| crystal | symmetry | theory | shear modulus [GPa] | Young's modulus [GPa] | lab value |
|---|---|---|---|---|---|
| NbHfB4 | Immm | r2SCAN | 229 | 539 | Nb0.5Hf0.5B2 (alloy, P6/mmm): Young's modulus = 586 GPa (97.4% dense, micro-indentation at 3 N) |
| Cu3Gd3Sb4 | I-43d | r2SCAN | 54 | 132 | - |
| ScPdSi | Pnma | r2SCAN | 52 | 137 | - |
| GaIr2Ca2 | C2/c | r²SCAN+rVV10 | 37 | 97 | - |
| CaNi2Ge2 | I4/mmm | r2SCAN | 45 | 117 | - |
| PdZr2Sb3 | P-4m2 | LDA | 40 | 108 | - |
| n = 3 Ruddlesden-Popper Ti3Ca4O10 | - | r²SCAN+U | 90 | 228 | - |
| In2Y6O | Fm-3m | r2SCAN | 32 | 83 | - |
| ScNbNi2Sn2 | R3m | r2SCAN | 78 | 194 | - |
| Nb2Bi4O11 | P-1 | r2SCAN | 42 | 106 | - |
| Cd5TeSe4 | I-4m2 | r²SCAN+rVV10 | 14 | 39 | - |
| Zn2V3N | P4132 | r2SCAN | 136 | 336 | - |
| ZnCdS2 | P-4m2 | r²SCAN+rVV10 | 23 | 63 | - |
| Sn7Ti3O20 | Cmmm | r2SCAN | 104 | 268 | - |
| CoTiLiGe | F-43m | r2SCAN | 99 | 243 | - |
| IrIn32S31 | Cm | r2SCAN | 19 | 47 | - |
| Ni5Se8 | F-43m | r²SCAN+rVV10 | 29 | 77 | - |
| CoNa4O3 | Cc | r²SCAN+U | 22 | 58 | - |
| Bi2Y2O7 | P21 | r2SCAN | 51 | 132 | - |
| Al4PtLa | Cmcm | r2SCAN | 59 | 145 | - |
| InAgSeS | Cc | r²SCAN+rVV10 | 13 | 36 | - |
| AgHf15Si16 | Cm | r2SCAN | 87 | 219 | - |
| La2Pd2Al | C2/c | r2SCAN | 25 | 69 | - |
| Al4Mg8Ba | I4/mmm | r2SCAN | 33 | 79 | - |
| zinc oxalate | P21/c | r2SCAN | 35 | 87 | - |
| In3ScO6 | Ia-3 | r2SCAN | 67 | 178 | - |
| praseodymium orthotantalate | I41/amd | r2SCAN | 40 | 109 | - |
| Al2Te2Se | Cc | r2SCAN | 18 | 45 | - |
| HfSr2S4 | Pbca | r2SCAN | 23 | 62 | - |
| RuMo | Cmmm | r2SCAN | 113 | 301 | - |
| Fe2Sm3Ge7 | Cmmm | r2SCAN | 47 | 119 | - |
| FeSc3Si3 | C2/m | r2SCAN | 81 | 195 | - |